DFT results

With PBEsol, we obtain for ⅔ F + ⅓ H on Si(111) an E_graft of -0.545 eV per site.
Calculations on VV⁰ in 3C-SiC with back Sn at (+2, +2, −2)% strain with our DFT code (PBE, 216 sites) yield an axial ZFS parameter of 738.5 MHz, an isotropic ¹³C hyperfine coupling constant A_iso at C1 of 64.6 MHz and an electron–nuclear dipolar coupling b for the ¹³C nucleus at C1 of 20.2 MHz.
With PBE, we obtain for BaAuSn3 (I4mm) a calculated electronic band gap of 0.00 eV.
Calculations on antiperovskite lithium oxychloride (ion: Li, by: vacancy, directions: 3) with r2SCAN (on a learned potential's structures, which DFT didn't relax again where its forces were small, with any size correction from that potential's own relaxations) yield an Em (Li vacancy, 3D) of 0.34 eV.
With VASP (PBEsol with hybrid band edges), we obtain for GaAs grown at 800 °C (anion share 0.7) with Mg at a doping level of 10^18.33 cm⁻³ a log10 of the free hole concentration p in cm⁻³ of 18.33, a log₁₀(compensating charge density/cm⁻³) of 15.73 and a dopant supersaturation of -0.179 eV.
With r2SCAN+rVV10, we obtain for GaAsO4 (gallium arsenate) (P-421m) an atomic volume of 9.4 Å^3/atom. As measured, GaAsO4 (P3121) has a volume of 13.63 Å³/atom (293 K, diffraction).
With PBEsol, we obtain for NaBaAl4O6N (Pna21) a crystallographic density Dx of 3.87 g/cm3.
With PBE, we obtain for BaAl2Ge2 (I4/mmm) a magnetic moment per atom of 0.00 μB/atom.